DFT results

According to GGA-PBEsol, Na$_2$CdSnS$_4$ (space group C2, No. 5) has a formation energy of -0.78 eV per atom.
As measured, SiB6 (phase not stated) has a formation enthalpy of -117 kJ/mol. At the r²SCAN level, silicon hexaboride (SiB$_6$) (space group Pm$\bar{3}$m, No. 221) shows a formation energy of 0.51 eV per atom.
Experiment gives ZnCO3 (R-3c) a formation enthalpy of -194.2 kcal/mol (precipitated). According to r²SCAN, smithsonite (zinc carbonate) (space group R$\bar{3}$c, No. 167) has a formation energy of -1.57 eV per atom.
Experiment gives BaS (Fm-3m) a formation enthalpy of -111.2 kcal/mol, or -2.411 eV/atom (291 K). At the PET-MAD (a learned potential that was trained on r2SCAN), at its own relaxed structure and not DFT's level, rock-salt barium sulfide shows a formation energy of -2.45 eV per atom.
As measured, Na2Ti3O7 (P21/m) has a formation enthalpy of -3482 kJ/mol (298 K, Kubaschewski's thermochemical tables). According to rVV10, sodium trititanate (Na$_2$Ti$_3$O$_7$) (space group P2$_1$/m, No. 11) has a formation energy of -2.95 eV per atom.
At the GGA-PBE level, YLF (YLF) shows a formation energy of -3.76 eV per atom.
According to revPBE, Fe$_2$Ge$_3$ (space group P$\bar{4}$c2, No. 116) has a formation energy of -0.07 eV per atom.
In experiments on ZrSiO4 (I41/amd), the formation enthalpy is -2033.4 kJ/mol (zircon). According to BEEF-vdW, ZrSiO4 (space group I41/amd) has a formation energy of -3.13 eV per atom.